Calculated properties

According to PBEsol, Pt8B3C (space group P422) (on the lattice of Fe8B3C) (remark: without LO-TO splitting) has a highest phonon wavenumber at q = 0 (without LO–TO splitting) of 773 cm^-1.

Experiment gives unstrained Ba2LaNbO6 (C2/m) a volume of 15.61 Å³/atom (300 K, diffraction). At the PBEsol level, Ba2LaNbO6 (space group C2/m) (-1% uniaxial strain along [100]) shows a mean atomic volume of 16 Å³/atom.

At the PBEsol level, ZnPb5Se6 (space group No. 12) (remark: doubtful) shows a m_e* of 0.16 m_e.

At the TM level, RbCdBiF6 (space group No. 149) (remark: doubtful: it includes the strain energy of another functional's geometry) shows a heat of formation of -2.5 eV per atom.

At the MACE-MPA-0 (machine-learned potential) level, Cu7Si (space group No. 225) shows a lowest q = 0 optical phonon frequency ν_opt (minus sign if imaginary) of 86.21 cm^-1.

According to r2SCAN, VPt2 (space group No. 63) has an electron-phonon interaction constant lambda of 0.535 and an electron mean free path λ (300 K) of 3.373 nm.

According to r2SCAN, GaSF (space group No. 160) (at 8 GPa) has a theoretical E_gap of 4.1 eV.

According to PBEsol+D3, SiSSe (space group No. 46) (remark: doubtful: it relaxed to a cell whose proportions differ from the given one's by over 8%) has a mean atomic volume of 25 Å³/atom.

According to r2SCAN, CsIBr2 (space group No. 194) (remark: without LO-TO splitting) has a highest phonon wavenumber at q = 0 (without LO–TO splitting) of 202 cm^-1.

According to PET-MAD-S 1.6 (machine-learned potential), Rb2LaBiSe4 (space group No. 10) has a heat of formation of -1.5 eV per atom.

At the DD-RSH-CAM level, Cu2HgBrCl2I (space group No. 1) (+1.6% biaxial strain in the (001) plane) shows a theoretical E_gap of 2.8 eV.

At the PBEsol level, Al7GaP3As4Sb (space group No. 6) shows a bulk modulus B_0 of 74 GPa.